Compound & Symmetry & System & experiment & Theory & Remark & Result \\
\hline
MnNi3F8 & P2/m & -0.8% biaxial strain in the (001) plane & - & PET-OMat-S (machine-learned potential) & - & energy relative to the unstrained cell 0.601 meV/atom; mean in-plane stress, positive in tension -0.937 GPa \\
TaNb2S6 & - & 2D slab, on the lattice of TaNb2Se6 & - & GGA-PBEsol & - & work function 5.50 eV \\
W2Se3S & Cm & -3% biaxial strain in the (100) plane & - & optB88-vdW & - & hole mass (harmonic mean over directions) 1.055 m_e; energy relative to the unstrained cell 28.45 meV/atom; mean in-plane stress, positive in tension -7.667 GPa \\
Sc5InN6 & C2/m & -0.5% biaxial strain in the (001) plane & - & GGA-PBE & - & energy relative to the unstrained cell 0.798 meV/atom; mean in-plane stress, positive in tension -2.003 GPa \\
Cr3TaCN3 & P3m1 & +1.6% uniaxial strain along [0001] & - & GGA-PBEsol & - & lattice constant a 2.750 Å; lattice constant c 10.73 Å; density 9.239 g/cm³; mean distance to the nearest neighbour 2.044 Å; shortest distance from N to its first shell of neighbours 2.017 Å; longest distance from N to its first shell of neighbours 2.200 Å \\
D019 Fe3Sn & P63/mmc & spins alternating (0001) planes & Fe3Sn (P63/mmc): net moment = 1.7 μB/atom (at 2 K, by SQUID magnetometry, on a single crystal) & GGA-PBE & - & magnetic moment 0.00 μB/atom \\
BaCaTi2O6 & P4mm & - & - & rigid-ion Morse (force field) & doubtful: it relaxed to a cell whose proportions differ from the given one's by over 8%; without LO-TO splitting & highest zone-center phonon 748 cm-1 \\
AgCuIn2 & Pmmm & - & - & GGA-PBEsol & without LO-TO splitting & highest zone-center phonon 141 cm-1 \\
Eu2AgCuSb2 & P-6m2 & - & - & GGA-PBE & - & calculated band gap 0.00 eV \\
HfZr3C4 & P4/mmm & +1% biaxial strain in the (001) plane, other dimensions held & - & GGA-PBEsol & - & calculated band gap 0.00 eV \\
BaSrHgBi2 & P3m1 & - & - & PET-OMAD-S (machine-learned potential) & - & shear modulus (Hill average) 13.94 GPa; Young's modulus (Hill average) 36.37 GPa; elastic constant C11 52.60 GPa; elastic constant C12 31.76 GPa; elastic constant C13 15.61 GPa; elastic constant C33 50.03 GPa \\
Li2Pt7Pd7 & Cm & -0.8% biaxial strain in the (010) plane & - & GGA-PBE & - & density of states within about 0.4 eV of the Fermi level 1.071 states/eV per atom; energy relative to the unstrained cell 2.091 meV/atom; mean in-plane stress, positive in tension -2.460 GPa \\
Y2HgZrO6 & P21/c & - & - & MACE-MPA-0+D3(BJ) (machine-learned potential) & - & volume 14.7 Å³/atom \\
InAlSb2 & P-4m2 & at 4 GPa & - & DFT-LDA & - & change in volume -6.356 % \\
HfZrGeSiO8 & I-4 & - & - & HSE06@PBE & - & calculated smallest direct gap 6.284 eV \\
InGaAl2Sb4 & P1 & P1 order with 58% unlike pairs & - & PET-OMat-S (machine-learned potential) & - & longitudinal speed of sound in a polycrystal 4.037 km/s; transverse speed of sound in a polycrystal 2.277 km/s; elastic Debye temperature 238.4 K \\